Computed values

Task: estimate the MS2 result for FeSi-type osmium monosilicide (space group P213).
Answer: calculated Eg^dir 0.60 eV
In the lab, it shows a band gap of 0.34 eV (cubic).

Q: What does r²SCAN0 give for dicobalt boride (space group I4/mcm)?
A: The cell length a is 5.164 Å and the unit cell dimension c is 4.182 Å.
Experiment gives it a = 5.016, c = 4.221 Å (C16 type).

Q: What does r²SCAN0 give for Tl2Hg3Se4 (space group C2/c)?
A: The cell length a is 12.275 Å, the cell parameter along the b axis is 6.923 Å, the unit cell dimension c is 13.715 Å and the ∠(a, c) is 114.87 deg.

Q: What does HSE06+D3 give for AuTeI (space group P21/c)?
A: The V/N is 30.3 A^3/atom.
In experiments on it, the volume is 32.36 Å³/atom (diffraction).

Q: What does PBEsol-1/2 give for orthorhombic GeS (space group Pnma) (on the r2SCAN+rVV10 structure)?
A: The calculated band gap is 1.99 eV.
Experiment gives it a band gap of 1.77 eV (B16).

Q: What does HSE06+D3 give for potassium zinc cyanide (space group Fd-3m)?
A: The calculated Eg^dir is 7.92 eV.

Task: estimate the HSEsol result for AlTi4N3 MAX phase.
Answer: V/N 10.9 A^3/atom
Experiment gives it a volume of 11.33 Å³/atom (diffraction).

Q: What does r²SCAN0 give for Na3VB6O13 (space group P212121) (on the r2SCAN structure)?
A: The calculated band gap is 6.22 eV.